Simulation summary

DFT-r2SCAN gives YZn₃InO₆ (space group R3m, rhombohedral) (lattice fixed to that of ScZn₃InO₆) a calculated direct band gap of 0.886 eV.
r2SCAN+SOC gives BeCd2Hg2Se5 (space group I-4m2) a calculated direct band gap of 0.332 eV.
MVS gives HfSnO4 (space group Cmmm) (-4.5% biaxial strain in the (001) plane) a calculated direct band gap of 3.704 eV.
DFT (LDA) gives GaAsSSe₃ (space group P1, triclinic) (remark: doubtful: it relaxed to a cell whose proportions differ from the given one's by over 8%) a calculated direct band gap of 1.137 eV.
SCAN predicts that NaCdSb (space group P6₃/mmc, hexagonal) (remark: doubtful: the gap is so narrow that the bands may be crossed or inverted) has a calculated direct band gap of 0.019 eV.
DFT-r2SCAN gives NaAsS2 (space group C2/c) a calculated direct band gap of 1.739 eV. In experiments on NaAsS2 (P21/c), the band gap is 2.23 eV.
HSE06+D3 gives AgNCO (space group P21/m) (+1% biaxial strain in the (001) plane) a calculated direct band gap of 4.627 eV.
vdW-DF-cx predicts that CS14 (space group R-3m) (at 6 GPa) has a calculated direct band gap of 1.825 eV.
DFT-HSE06 predicts that NbRu2Al (space group Fm-3m) (+1.5% uniaxial strain along [111], other dimensions held) (remark: doubtful) has a calculated direct band gap of 0.549 eV.
SG4 predicts that MgCd₂ZnTe₄ (space group R3m, rhombohedral) has a calculated direct band gap of 0.867 eV.
DFT-PBEsol gives half-Heusler HfPdSn a calculated direct band gap of 1.302 eV.
PBE0 predicts that CsCaCO₃F (space group P-6m2, hexagonal) (lattice fixed to that of CsSrCO₃F) has a calculated direct band gap of 6.605 eV.
HISS predicts that RbK₂InCl₄ (space group P2/m, monoclinic) (-1.5% equibiaxial strain in (001)) has a calculated direct band gap of 4.666 eV.
DFT-HSE06 predicts that Rb₂HfBr₆ (space group Fm-3m, cubic) has a calculated direct band gap of 4.427 eV.
DFT-PBEsol predicts that Ca₄PNBr₂ (space group P2/m, monoclinic) has a calculated direct band gap of 1.210 eV.
DFT-HSE06 predicts that Al₃P₂As (space group P3m1, trigonal) (uniaxial strain ε = -0.75% along [1-100]) has a calculated direct band gap of 3.274 eV.